- MgRh2In [Fm-3m], Ag substituting for Mg, 25% Ag: r²SCAN a-axis lattice constant 6.311 angstrom, average distance from the dopant site to its 8 nearest neighbors 2.752 angstrom, ΔV/V (per-atom volumes) 0.670 %
- cubic CaYPt2 [Fm-3m]: r²SCAN a-axis lattice constant 6.930 angstrom
- hexagonal CaSb [P63/mmc]: r²SCAN a-axis lattice constant 4.791 angstrom, cell length c 6.565 angstrom, density 4.119 g/cm³, average nearest-neighbor distance 3.216 angstrom, shortest interatomic distance d_min 3.216 angstrom
- ScAuGa [P-6m2]: r²SCAN a-axis lattice constant 4.391 angstrom, cell length c 6.585 angstrom
- tetragonal MgCd4S3Te2 [I-4m2]: r²SCAN a-axis lattice constant 4.364 angstrom, cell length c 30.15 angstrom
- trirutile-type nickel tantalate, Cd-for-Ni substitution (Cd_{Ni}), 1-in-4 replacement: r²SCAN a-axis lattice constant 4.762 angstrom, cell length c 9.184 angstrom, average distance from the dopant site to its 6 nearest neighbors 2.228 angstrom, ΔV/V (per-atom volumes) 2.578 %
- rhombohedral CoAg4Al3 [R3m]: GGA-PBEsol a-axis lattice constant 2.845 angstrom, cell length c 52.13 angstrom
- tetragonal Hf4CoAg [P4/mmm], Cu-for-Ag substitution (Cu_{Ag}), 1-in-4 replacement: r²SCAN a-axis lattice constant 3.179 angstrom, cell length c 11.22 angstrom, average distance from the dopant site to its 12 nearest neighbors 3.019 angstrom, ΔV/V (per-atom volumes) -1.163 %
- orthorhombic KCuZrSe3 [Cmcm]: r²SCAN a-axis lattice constant 3.899 angstrom, b lattice parameter 14.68 angstrom, cell length c 10.21 angstrom; vs experimental value: a = 3.874, b = 14.506, c = 10.159 Å (single crystal, 113 K, single-crystal X-ray diffraction, on the paper's own axes)
- tetragonal CuZn8 [I4/mmm]: r²SCAN a-axis lattice constant 8.064 angstrom, cell length c 3.808 angstrom, density 7.865 g/cm³, average nearest-neighbor distance 2.656 angstrom, shortest interatomic distance d_min 2.643 angstrom
- SrRu2SiP [I4mm]: GGA-PBEsol a-axis lattice constant 4.120 angstrom, cell length c 10.18 angstrom
- tetragonal strontium hafnate, Ag-for-Sr substitution (Ag_{Sr}), 1-in-6 replacement: r²SCAN a-axis lattice constant 5.725 angstrom, cell length c 8.292 angstrom, average distance from the dopant site to its 8 nearest neighbors 2.732 angstrom, ΔV/V (per-atom volumes) -0.638 %
- monoclinic Pd2Au3In2 [C2/m]: r²SCAN a-axis lattice constant 8.873 angstrom, b lattice parameter 4.160 angstrom, cell length c 6.803 angstrom, density 13.88 g/cm³, average nearest-neighbor distance 2.806 angstrom, β angle of the conventional unit cell 100.1 deg
- AuAgF6 [R-3], Hg substituting for Au, 1 in 4: GGA-PBEsol a-axis lattice constant 5.646 angstrom, cell length c 14.49 angstrom, average distance from the dopant site to its 6 nearest neighbors 2.197 angstrom, ΔV/V (per-atom volumes) -0.637 %
- rhombohedral Zr2Ti5N7 [R-3m], Pb-for-Ti substitution (Pb_{Ti}) (site 3 of 3), 6.67% Pb doping: r²SCAN a-axis lattice constant 3.113 angstrom, cell length c 53.01 angstrom, average distance from the dopant site to its 6 nearest neighbors 2.378 angstrom, ΔV/V (per-atom volumes) 3.701 %
- Sr3Pd7Si2 [C2/m], Bi substituting for Si, 1 in 6: r²SCAN a-axis lattice constant 10.00 angstrom, b lattice parameter 5.761 angstrom, cell length c 8.899 angstrom, average distance from the dopant site to its 6 nearest neighbors 2.675 angstrom, ΔV/V (per-atom volumes) 2.542 %
- tetragonal Nb4TaIr11 [P4/mmm], mid pair: r²SCAN a-axis lattice constant 7.883 angstrom, cell length c 7.772 angstrom, minimum distance between the two tantalum atoms 3.886 angstrom
- HfPd6Ag [P4/mmm], Li substituting for Pd (next to 4 Ag and 8 Pd), 1 in 24: r²SCAN a-axis lattice constant 3.972 angstrom, cell length c 7.943 angstrom, average distance from the dopant site to its 12 nearest neighbors 2.820 angstrom, ΔV/V (per-atom volumes) -0.107 %
- Pt2B [P63/mmc], Sc substituting for Pt, 1 in 16: r²SCAN a-axis lattice constant 2.972 angstrom, cell length c 10.27 angstrom, average distance from the dopant site to its 3 nearest neighbors 2.608 angstrom, ΔV/V (per-atom volumes) 2.102 %
- hexagonal NiNbP2 [P63/mmc]: r²SCAN a-axis lattice constant 3.376 angstrom, cell length c 11.37 angstrom, density 6.319 g/cm³, average nearest-neighbor distance 2.358 angstrom, shortest interatomic distance d_min 2.298 angstrom; vs experimental value: NiNbP2 (orthorhombic, Pnma): density 6.25 g/cm³ (directly measured density)
- trigonal HfPt4S2Se8 [P-3m1], P-for-Se substitution (P_{Se}) (site 1 of 4), 12.5% P doping: r2SCAN+D3(BJ) a-axis lattice constant 3.675 angstrom, cell length c 26.62 angstrom, average distance from the dopant site to its 3 nearest neighbors 2.585 angstrom, ΔV/V (per-atom volumes) -3.506 %
- Ag2PdO2 [C2/m]: r²SCAN a-axis lattice constant 10.02 angstrom, b lattice parameter 2.996 angstrom, cell length c 5.103 angstrom
- monoclinic Nb3C2 [C2/m]: GGA-PBEsol a-axis lattice constant 5.444 angstrom, b lattice parameter 3.142 angstrom, cell length c 7.650 angstrom, density 7.916 g/cm³, average nearest-neighbor distance 2.171 angstrom, average bond length from Nb to its 3 closest atoms 2.184 angstrom
- SnGe4Si [P3m1], Bi substituting for Ge (next to 1 Si and 3 Sn), 1 in 16: r²SCAN a-axis lattice constant 4.145 angstrom, cell length c 10.14 angstrom, average distance from the dopant site to its 4 nearest neighbors 2.780 angstrom, ΔV/V (per-atom volumes) 3.734 %
- tetragonal AgHg2BSe4 [I-4]: r²SCAN a-axis lattice constant 5.815 angstrom, cell length c 11.44 angstrom, density 7.173 g/cm³, average nearest-neighbor distance 2.303 angstrom, average bond length from Hg to its 4 closest atoms 2.708 angstrom
- chalcopyrite copper gallium sulfide [I-42d]: r²SCAN a-axis lattice constant 5.321 angstrom, cell length c 10.51 angstrom; vs experimental value: a = 5.36, c = 10.49 Å (chalcopyrite, 298 K)
- chalcopyrite CdSiAs2 [I-42d], Se substituting for As, 1 in 16: r²SCAN a-axis lattice constant 5.920 angstrom, cell length c 11.03 angstrom, average distance from the dopant site to its 4 nearest neighbors 2.615 angstrom, ΔV/V (per-atom volumes) 0.884 %
- monoclinic RbLiCdS2 [C2/m]: HSE a-axis lattice constant 13.33 angstrom, b lattice parameter 4.245 angstrom, cell length c 9.355 angstrom, density 3.417 g/cm³, average nearest-neighbor distance 2.659 angstrom, β angle of the conventional unit cell 98.93 deg
- monoclinic Hf2Se3Te [Pm], Cl-for-Se substitution (Cl_{Se}) (site 2 of 3), 1-in-12 replacement: r2SCAN+D3(BJ) a-axis lattice constant 6.458 angstrom, b lattice parameter 3.788 angstrom, cell length c 6.549 angstrom, average distance from the dopant site to its 3 nearest neighbors 2.699 angstrom, ΔV/V (per-atom volumes) -0.626 %
- rhombohedral HfPt2S6 [R-3], Bi-for-Hf substitution (Bi_{Hf}), 1-in-4 replacement: r2SCAN+D3(BJ) a-axis lattice constant 6.122 angstrom, cell length c 17.09 angstrom, average distance from the dopant site to its 6 nearest neighbors 2.669 angstrom, ΔV/V (per-atom volumes) 0.899 %
- monoclinic La2Ni3Ga2 [P21/m], In-for-Ga substitution (In_{Ga}), 1-in-8 replacement: r²SCAN a-axis lattice constant 4.120 angstrom, b lattice parameter 7.109 angstrom, cell length c 9.251 angstrom, average distance from the dopant site to its 5 nearest neighbors 2.690 angstrom, ΔV/V (per-atom volumes) 1.622 %
- Sn5Ge5Si6 [P3m1], In substituting for Ge (site 5 of 5), 1 in 15: r²SCAN a-axis lattice constant 4.132 angstrom, cell length c 27.60 angstrom, average distance from the dopant site to its 4 nearest neighbors 2.654 angstrom, ΔV/V (per-atom volumes) 0.775 %